Computed values

[r²SCAN+D3(BJ)] Rb2SrCaAsP (Pm), -1.5% uniaxial strain along [100]: hole conductivity effective mass (directional harmonic mean) = 1.072 m_e
[BLYP] monoclinic Ge3Hg3Se5Te (#12): near-Fermi-level density of states (DOS, window half-width ≈ 0.4 eV) = 0.259 states/eV per atom
[HSE06] tetragonal MgLi2SiS4 (#121), at the lattice parameters of MgLi2SiSe4: nearest-neighbor distance averaged over all atoms = 2.328 Å, mean bond length between the S site and its 4 nearest neighbours = 2.488 Å
[PET-MAD-S 1.6 (machine-learned potential)] monoclinic Cs3PSeS2 (#8), Cm ordering, 33% unlike pairs: mean atomic volume = 36 Å3/atom
[WC] rhombohedral Co3Ni4 (#146), sheared by +3% between the [1-100] and [0001] axes: magnetic moment per atom = 1.1 Bohr magnetons per atom
[r²SCAN] tetragonal PuIn3 (#123), +2.4% equibiaxial strain in (001), other strain components zero (remark: not the ground state): magnetic moment per atom = 0.0 Bohr magnetons per atom
[WC] trigonal Pb2NiF6 (#164), at the lattice parameters of Ba2NiF6: largest atomic spin magnetic moment = 1.629 μB
[r²SCAN] tetragonal Au5Al (#123): lattice parameter a = 3.484 Å, unit cell dimension c = 8.487 Å, volumetric mass density = 16.31 g/cc, nearest-neighbor distance averaged over all atoms = 2.756 Å, d_min(Au–first shell) = 2.684 Å, longest Au–X distance (X = first-shell neighbor) = 3.484 Å
[HSE06] RuPtRhAl (F-43m): average v_F = 2.667 10⁵ m/s
[r²SCAN] tetragonal barium molybdate (BaMoO4) (#141): elastic stiffness c33 = 139.4 GPa, elastic stiffness c44 = 14.92 GPa, Hill-averaged Poisson ratio = 0.395, longitudinal acoustic velocity (polycrystalline average) = 4.147 km/s, isotropic aggregate V_S = 1.725 km/s, Debye temperature Θ_D from the average sound velocity = 217.3 K; vs observed: BaMoO4 (I41/a): Debye temperature = 295 K (calorimetric, relaxation calorimetry at very low temperatures)
[TPSSh] trigonal BaZn2As2 (#164), +2% equibiaxial strain in (0001), other strain components zero: E_onset (α = 10 μm⁻¹) = 1.927 eV, power reflection coefficient at 589 nm = 39.53 %, refractive index at a wavelength of 589 nm = 4.249, optical extinction coefficient at a wavelength of 589 nm = 0.747, refractive index at a wavelength of 193 nm = 1.358, optical extinction coefficient at a wavelength of 193 nm = 2.378
[PBEsol] Li2O8IBr (I-4m2) (remark: doubtful): hole conductivity effective mass (directional harmonic mean) = 3.518 m_e
[PBEsol] rhombohedral InAlO3 (#161), at the lattice parameters of BiAlO3: bulk elastic modulus = 127 GPa
[EV93] Sn3Bi2Se3Te3 (C2/m), +1% biaxial strain in the (010) plane: computed band gap = 0.0 eV
[HSE06] Ag15P4S16Cl3 (I-43d), +3% biaxial strain in the (110) plane, other dimensions held: computed band gap = 2.4 eV
[HSE06+D3] triclinic As2SO2 (#1): computed band gap = 3.6 eV
[vdW-DF] trigonal HfPd2O6 (#162): elastic stiffness c13 = 143.1 GPa, elastic stiffness c33 = 205.8 GPa, elastic stiffness c44 = 122.4 GPa, Hill-averaged Poisson ratio = 0.294, longitudinal acoustic velocity (polycrystalline average) = 6.239 km/s, isotropic aggregate V_S = 3.372 km/s
[r²SCAN] orthorhombic magnesium indium oxide (MgIn2O4) (#64): hole conductivity effective mass (directional harmonic mean) = 0.691 m_e
[r²SCAN] orthorhombic InAl2Sb3 (#44) (remark: doubtful): average electron effective mass = 0.17 m_e
[PBEsol] cubic Co2GaGe (#225): lattice parameter a = 5.716 Å, volumetric mass density = 9.254 g/cc, nearest-neighbor distance averaged over all atoms = 2.475 Å, d_min(Co–first shell) = 2.475 Å, longest Co–X distance (X = first-shell neighbor) = 2.475 Å
[r²SCAN] rhombohedral MnPtS2 (#166), AFM, alternating (11-20) planes (remark: doubtful: it includes the strain energy of another functional's geometry): ΔE vs. FM start = 152.9 meV per Mn atom
[rMS-RPBEl] Sc8Au6InSn (C2/m): near-Fermi-level density of states (DOS, window half-width ≈ 0.4 eV) = 0.697 states/eV per atom
[OFR2] tetragonal CaFePdSi2 (#119) (remark: doubtful: it includes the strain energy of another functional's geometry): enthalpy of formation = -0.6 eV atom⁻¹
[HSE06] W2CrTe4Se2 (P3m1): magnetic moment per atom = 0.2 Bohr magnetons per atom
[MACE-MPA-0+D3(BJ) (machine-learned potential)] C10H8N2S (P-1), at 3 GPa (remark: doubtful: it relaxed to a cell whose proportions differ from the given one's by over 8%; without LO-TO splitting): ω_max(Γ) = 3235 cm-1
[PET-OMat-S (machine-learned potential)] V3Co (Pm-3n), +1% biaxial strain in the (110) plane: strain energy = 2.613 meV per atom, average in-plane stress (tensile positive) = 3.297 GPa
[PET-OMat-S (machine-learned potential)] monoclinic MoAu4 (#12), (010)-plane biaxial strain: +2%: mean atomic volume = 18 Å3/atom
[r²SCAN] tetragonal ScTaBi (#139): volumetric mass density = 10.85 g/cc, nearest-neighbor distance averaged over all atoms = 2.947 Å, lattice parameter a = 4.155 Å, unit cell dimension c = 15.41 Å, mean bond length between the Ta site and its 12 nearest neighbours = 3.070 Å
[BEEF-vdW] tetragonal AgCu2I4 (#111), at p = 1 GPa: power reflection coefficient at 589 nm = 10.50 %, refractive index at a wavelength of 589 nm = 1.954, optical extinction coefficient at a wavelength of 589 nm = 0.077, refractive index at a wavelength of 193 nm = 2.591, optical extinction coefficient at a wavelength of 193 nm = 1.446
[r²SCAN] monoclinic Sn3Si2GeN8 (#8), at p = 5 GPa: softest optical mode frequency at q = 0 (negative if unstable) = 107.1 cm-1, orientationally averaged electronic relative permittivity ε_r,∞ = 6.197, mean long-wavelength refractive index = 2.489
[vdW-DF-cx] triclinic MnPd4Cu (#2): magnetic moment per atom = 0.0 Bohr magnetons per atom
[SevenNet-l3i5 (machine-learned potential)] monoclinic C12Br8N4S2 (#12) (remark: doubtful: it includes the strain energy of another functional's geometry): enthalpy of formation = 0.3 eV atom⁻¹